First-principles data

Q: What does LDA (VWN) give for a sheet of skippenite (Bi2Se2Te) [R-3m] (1 layer)?
A: The direction-averaged hole mass mh (harmonic mean) is 0.669 mₑ.

Q: What does LDA give for GeSb2Se4 [R3m]?
A: The volume per atom is 24.4 Å^3/atom.

Task: estimate the PBE result for neutral V_{C} (next to 6 Hf) in Al4 C5 Hf2 [R3̄m] (supercell size: 33 atoms).
Answer: average outward relaxation of the first-neighbor shell around the defect 0.112 Å and maximum host-atom displacement 0.117 Å

Task: estimate the r2SCAN result for the (001) surface of CrB [Cmcm] (5.8 Å film) (remark: doubtful).
Answer: electron work function 4.90 eV
Experimentally, CrB (Cmcm) has a work function of 3 eV (thermionic emission).

Q: What does HSE06@PBE give for In1 Li1 Se2 (010) [Pna2₁] (t_film = 8.4 Å)?
A: The conduction band minimum below the vacuum level is 3.84 eV.

Q: What does PBE give for hexagonal-diamond Ge (0001) [P6₃/mmc] (H-capped slab of thickness 6.7 Å)?
A: The computed lowest direct band-gap energy E_dir is 0.416 eV.

Task: estimate the LDA result for Ge3 N8 Si3 [P6̄].
Answer: volume per atom 11.0 Å^3/atom

Q: What does PBE give for a neutral H interstitial in PtPd3Ge4 [Pm] (32-atom cell, from the pure elements)?
A: The E_form is 1.04 eV.

Q: What does PBE give for MnCoPdNi [Pmm2]?
A: The magnetic moment per atom is 1.55 μB/atom.

Task: estimate the PBE result for neutral In_{Al} (4-fold site) in Al1 In1 O3 [P1] (30-atom cell, μi = μi(pure element)).
Answer: E_form 3.59 eV

Q: What does SevenNet-0+D3(BJ) (machine-learned potential) give for a 2D sheet of In1 Te1 [R3m] (3L)?
A: The cleavage energy Ecl is 0.34 J/m^2.

Task: estimate the r2SCAN result for a 2D sheet of S2 Se1 Zr1 (remark: doubtful).
Answer: conduction band minimum below the vacuum level 4.74 eV

Q: What does r2SCAN give for alpha-NaH₂N [Fddd]?
A: The computed max. energy gap near EF is 2.439 eV and the computed energy gap between occupied and unoccupied states is 2.439 eV.

Q: What does PET-OMAD-S (machine-learned potential) give for Ca1 Sr1 [Pm3̄m]?
A: The arithmetic mean of the Voigt and Reuss shear moduli is 8.72 GPa, the Young's modulus (Voigt–Reuss–Hill average) is 21.73 GPa, the single-crystal elastic constant C11 is 18.19 GPa, the single-crystal elastic constant C12 is 12.27 GPa and the single-crystal elastic constant C44 is 17.29 GPa.

Q: What does LDA give for the (11-20) surface of Pb2SeTe [R-3m] (4.4 Å film)?
A: The γ_surf is 0.34 J/m^2.

Task: estimate the PBEsol result for a slab cut parallel to the (100) plane of Al1 In2 N3 (ca. 10 Å thick, in the ordered crystal's own setting, outermost In sites occupied by Sb).
Answer: ionization energy 5.03 eV

Q: What does r2SCAN give for neutral V_{Al} (site 1 of 3) in Al3 Ga1 N8 Sc4 [Pm] (supercell size: 32 atoms) (remark: doubtful: the moment doesn't fit the electron count, so bands are partly filled on this k-mesh)?
A: The computed max. energy gap near EF is 1.094 eV and the computed energy gap between occupied and unoccupied states is 0.000 eV.

Task: estimate the MACE-MPA-0 (machine-learned potential) result for δ-CsPbI₃ (010) [Pnma] (t_film = 4.8 Å).
Answer: γ_surf 0.08 J/m^2

Task: estimate the HSE06 result for Mo1 Se4 W1 [Pmma].
Answer: computed band-gap energy 1.27 eV
As measured, Mo0.5W0.5Se2 (monolayer, P63/mmc) has an optical gap of 1.57 eV (monolayer, 300 K, photoluminescence).

Q: What does LDA give for a slab cut parallel to the (001) plane of Si1 Ti1 (thickness ~10 Å, Cu replacing the outermost Si atoms)?
A: The N(E) within ~0.2 eV of EF is 0.965 states/eV per atom, the electron spin polarization in an energy window around EF is 4.39 % and the maximum local spin moment is 0.088 μB.

Q: What does r2SCAN give for Bi_{Si} in N8 Si3 Sn3 [P6̄] (1 in every 6 substituted) (remark: doubtful: the k-mesh, or the interpolation on it, may be too coarse)?
A: The net spin magnetisation per cell is 0.333 μB and the maximum local spin moment is 0.077 μB.

Q: What does PBEsol give for Cd1 Eu1 In1 Sb2 [P3m1]?
A: The computed band-gap energy is 0.00 eV.

Q: What does PBE+D3 give for As3 Ga3 In1 Sb1 (010) [Cm] (t_film = 10.4 Å)?
A: The ionization energy is 4.82 eV.

Q: What does PBE+D3(BJ) give for a sheet of SnCuO2 [P4mm] (2 layers)?
A: The cleavage energy Ecl is 0.39 J/m^2.

Q: What does r2SCAN+rVV10+SOC give for Nb2 S1 Se3 Te4 W2 [P3m1] (remark: doubtful: it includes the strain energy of another functional's geometry)?
A: The mixing energy relative to WNbS₂Te₂ and WNbSe₂Te₂ in the P3m1 structure is 7.270 meV/atom.

Task: estimate the PET-OMat-S (machine-learned potential) result for the (100) surface of GaAlN2 [Pmn21] (9.5 Å film).
Answer: γ_surf 1.96 J/m^2

Q: What does PBE+D3(BJ) give for the (110) surface plane of stishovite (SiO₂) [P4₂/mnm] (t_film = 14.8 Å)?
A: The computed lowest direct band-gap energy E_dir is 3.755 eV.
Experiment gives bulk SiO2 (P42/mnm) an optical gap of 8.75 eV (single crystal, 290 K, optical absorption threshold).

Q: What does optB88-vdW give for neutral Si_{Sn} (next to 1 Ge and 3 Si) in Ge1 Si1 Sn1 [P3m1] (supercell size: 24 atoms) (remark: doubtful)?
A: The N(E) within ~0.4 eV of EF is 0.051 states/eV per atom.

Q: What does PBE give for I_{Te} in cinnabar HgTe (biaxial ε∥ = +2.25% on (0001), doping level 1/12) (remark: doubtful: it includes the strain energy of another functional's geometry)?
A: The substitutional energy is -0.01 eV.

Task: estimate the rSCAN result for Zn_{Ni} (site 2 of 2) in Co1 Ni2 Ru1 Si8 [P2/m] (1 in every 4 substituted).
Answer: N(E) within ~0.4 eV of EF 0.250 states/eV per atom

Task: estimate the PBEsol result for tetragonal SrTiO₃ (100) [I4/mcm] (t_film = 11.0 Å).
Answer: ionization energy 6.32 eV
When SrTiO3 (cubic perovskite, Pm-3m) is measured, the ionisation energy is 7.5 eV ((001) face, photoelectron spectroscopy).

Q: What does PBEsol give for Mg3 S1 Te2 [Immm]?
A: The lattice constant a is 3.984 Å, the length of lattice vector b is 5.690 Å, the lattice constant c is 12.12 Å, the crystallographic density Dx is 4.352 g/cm^3, the average nearest-neighbour interatomic distance is 2.745 Å and the average distance between S and its 6 nearest neighbours is 2.702 Å.